According to DFT (PBE), carbon dioxide (space group C2/c, monoclinic) has a density of 3.051 g/cm³, a mean distance to the nearest neighbour of 1.381 Å, a lattice constant a of 7.222 Å, a lattice constant b of 3.944 Å, a lattice constant c of 7.330 Å and a β of the conventional cell of 113.4 °. In experiments on CO2 (solid, Pa-3), the density is 1564 kg/m³ (194.75 K, solid at sublimation point).

At the DFT (PBEsol) level, ordered Zr0.5Ti0.5Cu (space group P4mm, tetragonal) (biaxially strained by -0.5% in the (001) plane) shows a strain normal to the (001) plane of 0.923 %.

According to GW (G0W0@PBE), anatase (titanium dioxide) (at p = 2 GPa) has a theoretical smallest direct gap of 3.975 eV. Experimentally, TiO2 (anatase, I41/amd) at ambient pressure has a smallest direct gap of 3.98 eV (experiment quoted from earlier work).

According to DFT (LDA), ordered Sn0.5Ge2.5V2 (space group Imm2, orthorhombic) has a theoretical band gap of 0.00 eV.

At the DFT (PBEsol) level, MoTiCN (space group Pm, monoclinic) shows an energy of formation of -0.89 eV/atom.

At the DFT (PBE) level, ordered Ge0.5Si0.5O2 (space group C2, monoclinic) (+1.5% (001) biaxial strain, out-of-plane dimension fixed) (remark: doubtful) shows a hole mass (harmonic mean over directions) of 3.617 m_e.

According to DFT (PBE), ordered Mg0.5Zn0.5O (space group R3m, rhombohedral) (biaxially strained by -1.6% in the (0001) plane) has an energy relative to the unstrained cell of 5.144 meV/atom and a mean in-plane stress, positive in tension of -4.077 GPa.

At the DFT (PBE) level, Ir2Cu3Al3 (space group P-6m2) (at 6 GPa) shows a density of states within about 0.2 eV of the Fermi level of 0.400 states/eV per atom.

According to PET-MAD-S 1.6 (machine-learned potential), a 2D form of CuTe2Br (using the CuTe2Cl cell parameters) has a lowest optical phonon at the zone centre (negative if imaginary) of 44.76 cm⁻¹.

According to DFT (PBEsol), InGaCdO4 (space group R3m, rhombohedral) (using the InGaZnO4 cell parameters) has a theoretical smallest direct gap of 1.032 eV.

At the PBE+SOC level, AuScZn2 (space group Fm-3m) shows a density of states within about 0.2 eV of the Fermi level of 0.306 states/eV per atom and a mean Fermi velocity of 6.248 10⁵ m/s.

At the WC level, a sheet of ZrSnSe4 shows a work function of 6.01 eV.

According to r2SCAN+rVV10, cobalt(II) iodide (space group P-3m1, trigonal) (remark: doubtful) has a volume of 29.5 Å³/atom.

At the WC level, zinc-blende gallium nitride (remark: doubtful: it includes the strain energy of another functional's geometry) shows an energy relative to the wurtzite structure of 5.62 meV/atom.

According to PET-OMAD-S (machine-learned potential), cubic niobium nitride has a volume of 10.5 Å³/atom. Experimentally, it has a volume of 10.52 Å³/atom (diffraction).

At the DFT (LDA) level, YScV2Si4S4 (space group I4mm, tetragonal) (biaxially strained by +0.8% in the (001) plane) shows a density of states within about 0.4 eV of the Fermi level of 0.469 states/eV per atom.

At the DFT (PBEsol) level, Pt3IrAl4 (space group R3, rhombohedral) shows a volume of 14.3 Å³/atom.

According to DFT (PBE), AuCdSn2 (space group P-6m2, hexagonal) (ordered, space group P-6m2, 25% unlike pairs) has a density of 8.785 g/cm³, a mean distance to the nearest neighbour of 2.915 Å, a lattice constant a of 4.509 Å and a lattice constant c of 23.48 Å.

According to WC, CoNiSi2 (space group P2_1, monoclinic) has a density of states within about 0.2 eV of the Fermi level of 0.418 states/eV per atom.

At the SevenNet-l3i5 (machine-learned potential) level, KAs4O6I (space group P6/mmm) shows a volume of 20.0 Å³/atom. Experiment gives KAs4O6I (P6/mmm) a volume of 18.35 Å³/atom (diffraction).

At the DFT (PBEsol) level, ZrHfN2 (space group P4/mmm) (on the lattice of ZrTiN2) shows an elastic Debye temperature of 632.1 K.

According to DFT (r2SCAN), WSi (space group Cmmm, orthorhombic) (remark: doubtful) has a mean Fermi velocity of 8.622 10⁵ m/s.

At the GLLB-SC level, Cs2Se3 (space group Cmc2_1, orthorhombic) shows a mean electron mass of 0.58 m_e.

At the revPBE level, aluminum tantalate (space group P-4m2, tetragonal) (remark: doubtful: it includes the strain energy of another functional's geometry) shows an energy of formation of -2.48 eV/atom.

At the PET-OMat-S (machine-learned potential) level, ordered Si0.5Sn0.5 (space group F-43m, cubic) shows a volume of 28.0 Å³/atom.

At the DFT (PBEsol) level, W3MoO12 (space group P4mm) (-2% biaxial strain in the (001) plane) shows a strain normal to the (001) plane of 2.166 %.

At the PET-OMat-S (machine-learned potential) level, CoTi (space group Pm-3m) (on the lattice of CoFe) shows a bulk modulus of 286 GPa. Experimentally, unstrained CoTi (Pm-3m) has a bulk modulus of 154 GPa.

According to GFN1-xTB (tight binding), SnSi4Ge5 (space group Cm) (+0.8% uniaxial strain along [001]) has a volume of 24.0 Å³/atom.

According to MACE-MPA-0 (machine-learned potential), Mg4SnSiO8 (space group F-43m, cubic) has a bulk modulus of 158 GPa.

According to DFT (PBE), alpha-quartz germanium dioxide (space group P3_121, trigonal) (biaxially strained by -1.2% in the (0001) plane) has a volume of 13.9 Å³/atom. Experimentally, unstrained GeO2 (P3221) has a volume of 13.53 Å³/atom (diffraction).

At the MACE-MPA-0 (machine-learned potential) level, Au2CdSiSe4 (space group I-4, tetragonal) shows an energy of formation of -0.25 eV/atom.

According to DFT (r2SCAN), lanthanum scandate (space group P3m1, trigonal) has a hole mass (harmonic mean over directions) of 2.027 m_e.